Calculated properties

When ZrTaNbMoS8 in Pm (2/2 superlattice) is calculated with optPBE-vdW, the density of states N(E) averaged over approximately EF ± 0.4 eV is 0.516 states/eV per atom, the electron spin polarization in an energy window around EF is 8.00 % and the largest local magnetic moment (spin contribution) is 0.385 Bohr magnetons.

When VRu2Zn in P4/mmm is calculated with PET-MAD-S 1.6 (machine-learned potential), the formation energy is -0.31 eV/atom.

When rock-salt InAs in Fm-3m is calculated with MACE-MPA-0 (machine-learned potential), the polycrystalline P-wave velocity is 3.836 km/s, the speed of sound (shear waves, polycrystal) is 1.998 km/s and the Debye temperature derived from elastic moduli is 232.7 K. Experiment gives InAs (F-43m) a longitudinal speed of sound of 4.35 km/s, a transverse speed of sound of 2.35 km/s and a Debye temperature of 249 K (bulk value).

We ran SCAN+rVV10 on CuSiAsS in R3m and found that its average electron effective mass is 0.25 m_e.

We ran PET-OMat-S (machine-learned potential) on HfZrFe7 in C2/m (2/2 superlattice) and found that its compression modulus is 148 GPa.

We ran PBEsol+DMFT on VZnAlGa in Pmm2 (2/2 superlattice) and found that its calculated bandgap energy is 0.00 eV.

When CsPbP in R3m is calculated with LAK, the formation energy is -0.40 eV/atom.

When Zr3AlB in Pm-3m is calculated with DFT-r2SCAN, the formation energy is -0.43 eV/atom.

We ran MACE-MPA-0 (machine-learned potential) on MgNbCo2 in Fm-3m and found that its compression modulus is 159 GPa.

When PdPt2NiSiGe in P3m1 (3/3 superlattice) is calculated with BEEF-vdW (remark: doubtful: it includes the strain energy of another functional's geometry), the formation energy is -0.42 eV/atom.

We ran DFT-r2SCAN on molybdenum monoboride (MoB) in I41/amd and found that its atomic volume is 10.3 Å³/atom. When it is measured, the volume is 10.23 Å³/atom (diffraction).

When PdPtAuZn in P4/mmm (2 + 2 superlattice) is calculated with DFT-PBEsol, the formation energy is -0.29 eV/atom.

We ran PET-OMat-S (machine-learned potential) on AlGaSSe2 in Pmm2 (2 + 2 superlattice) and found that its polycrystalline shear modulus in the Voigt-Reuss-Hill approximation is 18.69 GPa, its Young's modulus E in the Hill approximation is 45.53 GPa, its Poisson's ratio (Voigt–Reuss–Hill average) is 0.218, its polycrystalline P-wave velocity is 3.936 km/s, its speed of sound (shear waves, polycrystal) is 2.364 km/s and its Debye temperature derived from elastic moduli is 254.9 K.

When HfTi2AlN in Cmcm is calculated with DFT-HSE06, the density of states N(E) averaged over approximately EF ± 0.4 eV is 0.379 states/eV per atom.

When a two-dimensional crystal of Mn2SSe2 is calculated with HSE12s, the work function is 6.09 eV.

We ran DFT-PBEsol on Cu3FeSe4 in P-43m and found that its polycrystalline shear modulus in the Voigt-Reuss-Hill approximation is 17.70 GPa, its Young's modulus E in the Hill approximation is 45.61 GPa, its C11 is 63.24 GPa, its C12 is 22.31 GPa, its C44 is 16.06 GPa and its Poisson's ratio (Voigt–Reuss–Hill average) is 0.289.

We ran DFT-HSE06 on a two-dimensional crystal of cobalt monoselenide (CoSe) (parallel-stacked bilayer, Se on top of Se) and found that its work function is 4.60 eV.

When HfZrNi2Si4 in P4mm is calculated with MACE-MPA-0 (machine-learned potential), the C44 is 118.5 GPa, the maximum zone-centre phonon frequency ω_max of the modelled cell is 349.9 cm^-1, the Poisson's ratio (Voigt–Reuss–Hill average) is 0.229, the polycrystalline P-wave velocity is 6.075 km/s, the speed of sound (shear waves, polycrystal) is 3.601 km/s and the Debye temperature derived from elastic moduli is 480.8 K.

When ordered AgAl0.5Ga0.5S2 in P3m1 (2/2 superlattice) is calculated with DFT-PBEsol, the average electron effective mass is 0.40 m_e.

When TaWAs2 in Pmc21 (1 + 1 superlattice) is calculated with DFT-r2SCAN, the density of states N(E) averaged over approximately EF ± 0.4 eV is 0.374 states/eV per atom.

When PrFeGe3 in I4mm is calculated with DFT-r2SCAN (remark: doubtful: it includes the strain energy of another functional's geometry), the formation energy is -0.46 eV/atom.

We ran r2SCAN+D3(BJ) on Ti4Ag in I4/mmm and found that its atomic volume is 16.8 Å³/atom.

When stannous telluride (SnTe) in P63/mmc is calculated with DFT-r2SCAN, the atomic volume is 33.0 Å³/atom. Experimentally, SnTe (Fm-3m) has a volume of 31.55 Å³/atom (diffraction).

We ran DFT-r2SCAN on magnesium titanium trioxide (MgTiO3) in Cmcm and found that its calculated bandgap energy is 2.39 eV. When MgTiO3 (R-3) is measured, the band gap is 3.7 eV (298 K).